B3 beryllium telluride by PBE => V/N 22.7 A^3/atom
B2 TiOs by RPBE => a-axis length 3.111 Å; vs experimental value: a = 3.077 Å (B2)
sillenite-type bismuth silicon oxide by PBEsol => computed min. direct gap 2.67 eV
RbCuZrSe3 in Cmcm by vdW-DF-cx => V/N 24.6 A^3/atom
layered perovskite distrontium titanate by vdW-DF3-opt2 (remark: without LO-TO splitting) => maximum zone-center phonon frequency (no LO-TO splitting) 553 1/cm; vs experimental value: highest zone-centre phonon 578 cm⁻¹ (powder, Raman)
ytterbium monoarsenide in Fm-3m, #225 by BEEF-vdW => E_f -1.06 eV/atom; vs experimental value: formation enthalpy -61.8 kcal/mol (NaCl structure)
Cd4As2I3 in Pa-3, #205 by optB88-vdW => V/N 31.8 A^3/atom; vs experimental value: volume 30.46 Å³/atom (diffraction)
zircon-type erbium vanadate by rev-vdW-DF2 => incompressibility 143 GPa; vs experimental value: bulk modulus 134 GPa (single crystal, single-crystal XRD in helium)
α-bismuth sesquioxide in P2_1/c, #14 by r²SCAN+rVV10 => E_f -1.35 eV/atom; vs experimental value: formation enthalpy -573.9 kJ/mol
B2 NiGa by PET-OMat (a learned potential that was trained on PBE), at its own relaxed structure and not DFT's => E_f -0.35 eV/atom; vs experimental value: formation enthalpy -89.7 kJ/mol (give or take 0.02, by high-temperature direct synthesis calorimetry)
cubic praseodymium dihydride by r²SCAN+D3 => V/N 14.1 A^3/atom; vs experimental value: volume 13.99 Å³/atom (diffraction)
ZB indium monoarsenide by optB86b-vdW (remark: without LO-TO splitting) => maximum zone-center phonon frequency (no LO-TO splitting) 205 1/cm; vs experimental value: highest zone-centre phonon 221.8 cm⁻¹ (polycrystal, 295 K, micro-Raman)
Mg10Si3O14(OH)4 in Pnn2, #34 by r²SCAN+rVV10 => cohesive energy 5.42 eV/atom
rock salt columbium carbide in Fm-3m, #225 by PBE (remark: without LO-TO splitting) => maximum zone-center phonon frequency (no LO-TO splitting) 517 1/cm; vs experimental value: zone-centre TO phonon 567 cm⁻¹ (zone-centre optical mode, TO and LO not distinguished)
PtTe in R-3m by B3LYP => θ_D 147 K
chalcopyrite copper indium ditelluride by vdW-DF-cx => longitudinal wave velocity v_l 3.52 km/s, shear-wave speed 1.78 km/s, θ_D 189 K; vs experimental value: longitudinal speed of sound 3.52 km/s (at room temperature, by ultrasonic pulse-echo, on a polycrystal), transverse speed of sound 1.853 km/s (polycrystal, 295 K, ultrasonic pulse-echo), Debye temperature 195 K (chalcopyrite, calorimetric, 0 K value, low-temperature specific heat)
half-Heusler titanium nickel stannide by PBEsol => V/N 16.8 A^3/atom; vs experimental value: volume 17.44 Å³/atom (diffraction)
alpha-tungsten(VI) chloride by RPBE (remark: it relaxed far from the starting structure) => a-axis length 7.509 Å, c-axis length 19.245 Å; vs experimental value: a = 6.088, c = 16.68 Å (α)
calciotantite (CaTa4O11) by PBE+D3 => high-frequency relative permittivity 5.14
rhenium tetraboride in P6_3/mmc, #194 by optB86b-vdW => orientation-averaged shear modulus G 220 GPa, aggregate Young's modulus 535 GPa, Poisson coefficient ν in the isotropic approximation 0.214, stiffness matrix element C11 568 GPa, stiffness matrix element C12 128 GPa, stiffness matrix element C13 122 GPa
PrCOB in Cm, #8 by r²SCAN0 (remark: 4f levels left out) => computed min. direct gap 7.17 eV
Pd2In3 in P-3m1, #164 by r²SCAN+D4 => V/N 19.8 A^3/atom
Ce3Ga3Ge2O10S3 in P-62c, #190 by vdW-DF2 => V/N 17.0 A^3/atom
orthorhombic plumbous chloride by r²SCANh => V/N 26.7 A^3/atom; vs experimental value: volume 25.91 Å³/atom (diffraction)